DFT results

## TiAg2Au in Fmmm
r2SCAN results
net magnetic moment μ: 0.3 μB per atom

## Sc4AsS4 in I4/m
SCAN results
E$_{form}$: -2.0 eV/atom

## Ir$_{2}$MoSi$_{2}$ in #164
OFR2 results
density of states within about 0.2 eV of the Fermi energy: 0.752 states/eV per atom

## MgPdZn$_{2}$ in #139
PET-MAD-S 1.6 (machine-learned potential) results
elastic stiffness constant C$_{44}$: 58.20 GPa
Poisson's ratio ν$_{H}$ in the Hill approximation: 0.362

## Co$_{2}$RuTa$_{2}$V in #12
r2SCAN+rVV10 results
E$_{form}$: -0.2 eV/atom

## AlRu$_{2}$Sc$_{3}$ in #123
PBEsol results
atomic volume: 17 Å^3/atom

## ordered Si$_{0.625}$Ge$_{0.375}$ in #1
LDA results
density of states within about 0.2 eV of the Fermi energy: 0.172 states/eV per atom

## AgBTe$_{2}$ in #12
PET-MAD-S 1.6 (machine-learned potential) results
Hill shear modulus: 17.40 GPa
aggregate Young's modulus Y (VRH): 44.84 GPa
Poisson's ratio ν$_{H}$ in the Hill approximation: 0.288
polycrystalline P-wave velocity: 3.079 km/s
transverse elastic wave velocity in the polycrystal: 1.679 km/s
elastic Debye temperature θ$_{D}$: 190.3 K

## CNNbTi in #187
PBEsol results
B$_{0}$: 284 GPa

## Pb2SeS in P4/mmm
PBEsol results
atomic volume: 27 Å^3/atom

## GeHf in #63
LDA results
calculated VBM–CBM gap: 0.0 eV
experiment: GeHf (Pnma): band gap 0 eV (metallic, no gap)

## CoFe$_{2}$Ir$_{6}$ in #162, biaxially strained by +4.5% in the (0001) plane, cell otherwise fixed
PBEsol results
avg. NN distance r$_{NN}$: 2.612 Å
distance from iridium to the closest atom in its first coordination shell: 2.611 Å
first-shell Ir bond distance (max.): 2.794 Å

## GaIn$_{5}$P$_{4}$Sb$_{2}$ in #21, -0.5% uniaxial deformation along [010]
SG4 results
remark: without LO-TO splitting
ω$_{max}$(Γ): 324 cm⁻¹

## CoGaIr$_{2}$ in #123
HSE06 results
remark: not the ground state
calculated VBM–CBM gap: 0.0 eV

## Br$_{3}$CsK$_{2}$ in #164
r2SCAN results
atomic volume: 40 Å^3/atom

## Cs5NaH4F2 in Cmmm
LDA results
remark: doubtful: the cell and its end members may not have kept one structure
mixing energy relative to Cs$_{3}$H$_{2}$F and Na$_{3}$H$_{2}$F in the I4/mmm structure: 54.19 meV atom⁻¹

## Zn2LiNi2Ca in P-3m1
PBEsol results
density of states within about 0.2 eV of the Fermi energy: 0.472 states/eV per atom

## AlSc$_{2}$Si$_{2}$ in #127
r2SCAN results
phonon resistivity ρ$_{ph}$ perpendicular to c at T = 300 K: 28.36 uOhm cm
phonon contribution to the c-axis resistivity at 300 K: 23.70 uOhm cm
electron-phonon coupling constant λ: 0.272
electronic MFP λ$_{e}$ (T = 300 K): 8.981 nm

## Al$_{2}$In$_{2}$N$_{7}$Sc$_{3}$ in #166
PBEsol results
elastic stiffness constant C$_{13}$: 97.69 GPa
elastic stiffness constant C$_{33}$: 450.7 GPa
elastic stiffness constant C$_{44}$: 131.2 GPa
Poisson's ratio ν$_{H}$ in the Hill approximation: 0.231
polycrystalline P-wave velocity: 8.363 km/s
transverse elastic wave velocity in the polycrystal: 4.948 km/s

## CdCsGaHgSe$_{4}$ in #5
r2SCAN results
directional harmonic mean hole mass ⟨1/m$_{h}$*⟩⁻¹: 1.219 m₀
maximum zone-centre vibrational frequency of the computational cell: 255.4 cm⁻¹

## B6SbP5 in P31m
r2SCAN+D3(BJ) results
remark: doubtful
orientationally averaged electronic relative permittivity ε$_{r}$,∞: 9.292
static refractive index n(0) averaged over directions: 3.048

## TlKRb2Cl4 in P2/m
PBEsol results
remark: without LO-TO splitting
ω$_{max}$(Γ): 151 cm⁻¹

## ordered HfGa$_{0.5}$Al$_{0.5}$ in #225
r2SCAN results
volumetric mass density: 10.18 g/cm3
avg. NN distance r$_{NN}$: 2.886 Å
a-axis lattice constant: 6.664 Å
average nearest-neighbor distance at the 8-coordinate Hf site: 2.886 Å

## ZrTi3Fe2Al6 in R3m
PET-OMat-S (machine-learned potential) results
atomic volume: 16 Å^3/atom